Calculated properties

YAl3N4 (space group I4/mmm, tetragonal) by LDA -> mean atomic volume 10.0 A^3/atom
CsKRb2I2Br2 (space group I-4m2, tetragonal) by PET-OMat-S+D3(BJ) (machine-learned potential) -> mean atomic volume 46.5 A^3/atom
cubic perovskite YAlO3 (space group Pm-3m) by GGA-PBEsol -> mean atomic volume 10.0 A^3/atom; vs measured: YAlO3 (P63/mmc): volume = 12.34 Å³/atom (diffraction)
delta-H4NBr by GGA-PBEsol -> mean atomic volume 10.4 A^3/atom; vs measured: volume = 10.67 Å³/atom (diffraction)
LiFeSSe (space group P3m1) by LDA -> mean atomic volume 17.1 A^3/atom
Ga2SeS (space group P-3m1) by PBE+D3(BJ) -> mean atomic volume 23.0 A^3/atom
Zn6SSe5 (space group Cm, monoclinic) by PET-OMAD-S (machine-learned potential) -> mean atomic volume 21.8 A^3/atom
ordered Sb2S1.5Te1.5 (space group C2/m, monoclinic) by SevenNet-l3i5 (machine-learned potential) -> mean atomic volume 30.8 A^3/atom
GeHfO4 (space group Cmmm, orthorhombic) by PET-OMat-S (machine-learned potential) -> mean atomic volume 11.3 A^3/atom; vs measured: GeHfO4 (I41/a): volume = 10.34 Å³/atom (diffraction)
B2 HfCo (space group Pm-3m, cubic) by GGA-PBEsol -> mean atomic volume 15.1 A^3/atom; vs measured: volume = 15.84 Å³/atom (diffraction)
hafnium(IV) silicate (space group P2, monoclinic) by r²SCAN -> mean atomic volume 15.3 A^3/atom; vs measured: HfSiO4 (I41/amd): volume = 10.73 Å³/atom (diffraction)
MnBi (space group P63/mmc) by GGA-PBEsol -> mean atomic volume 21.8 A^3/atom; vs measured: volume = 24.50 Å³/atom (diffraction)
Ga3PAs2 (space group Imm2, orthorhombic) by r²SCAN -> mean atomic volume 21.9 A^3/atom
cubic columbium carbide by PET-MAD-S 1.6 (machine-learned potential) -> mean atomic volume 11.4 A^3/atom; vs measured: volume = 11.16 Å³/atom (diffraction)
Sb2SeTe2 (space group R3m, rhombohedral) by PBE+D3(BJ) -> mean atomic volume 29.5 A^3/atom; vs measured: Sb2SeTe2 (R-3m): volume = 30.32 Å³/atom (302 K, diffraction)
W4As4IBr3 (space group Pm) by r2SCAN+D3(BJ) -> mean atomic volume 22.0 A^3/atom